Simulation summary

LAK predicts that MoTlOF2 (P4/mmm) (remark: doubtful) has a net moment of 0.37 μB/atom. GGA-PBEsol gives Cs₃NaO₈ (C2/m, no. 12) a density of states within about 0.4 eV of the Fermi level of 1.270 states/eV per atom, a shear modulus (Hill average) of 6.53 GPa, a Young's modulus (Hill average) of 17.97 GPa, a Poisson's ratio (Hill average) of 0.375, a longitudinal speed of sound in a polycrystal of 2.916 km/s and a transverse speed of sound in a polycrystal of 1.303 km/s. HSE predicts that Ba₄Al₂Ge₂AsP (Pm, no. 6) (remark: doubtful) has a reflectance at 589 nm of 34.03 %, a refractive index at 589 nm of 3.450, an extinction coefficient at 589 nm of 1.057 and a refractive index at 193 nm of 1.386. PBEsol+D3(BJ) predicts that C₁₂H₆Se₆ (C2/c, no. 15) (remark: doubtful) has a hole mass (harmonic mean over directions) of 3.791 m_e. PBEsol+DMFT gives Ni₇GaAs₂ (I4/mmm, no. 139) (biaxially strained by +1% in the (001) plane) a largest lasting moment of a d shell in the paramagnet of 0.081 μB, a largest instantaneous moment of a d shell of 0.999 μB and a mass enhancement of the quasiparticles of 1.404. AM05 predicts that Pb₂Hg₂S₃Te (Amm2, no. 38) has a hole mass (harmonic mean over directions) of 0.513 m_e. MACE-MPA-0+D3(BJ) (machine-learned potential) predicts that Cu₂MnI₄ (Fmm2, no. 42) has an elastic Debye temperature of 147.9 K. MACE-MPA-0 (machine-learned potential) predicts that Ni₂Fe₂Co₂Pd (Cm, no. 8) (R3m ordering, 0% unlike pairs) has an energy relative to the Pm order with 46% unlike pairs of 3.542 meV/atom. GW (G₀W₀@r²SCAN) predicts that Ga₂Te₅ (Cmc2₁, no. 36) (uniaxial strain ε = +0.8% along [100]) has a calculated band gap of 1.34 eV. In the lab, Ga2Te5 (I4/m) shows a smallest direct gap of 1.36 eV (film, optical absorption corrected for scattering). evGW0@r²SCAN predicts that CsKO₈BrCl (R3m, no. 160) has an onset of strong absorption (10 per μm) of 10.15 eV, a reflectance at 589 nm of 3.928 %, a refractive index at 589 nm of 1.494, an extinction coefficient at 589 nm of 0.000, a refractive index at 193 nm of 1.568 and an extinction coefficient at 193 nm of 0.000. HSEsol predicts that CaVS₃ (Pnma, no. 62) has a density of states within about 0.4 eV of the Fermi level of 0.115 states/eV per atom, a spin polarisation near the Fermi level of 76.52 % and a largest spin moment on one atom of 1.143 μB. HSE gives Fe₂Rh₈Zn₂SnPb₃ (I4/mmm, no. 139) (uniaxial strain ε = -1.6% along [001]) (remark: doubtful: the cells may be in different spin or electronic states, so their differences needn't come from the stated change) a net moment of 0.50 μB/atom.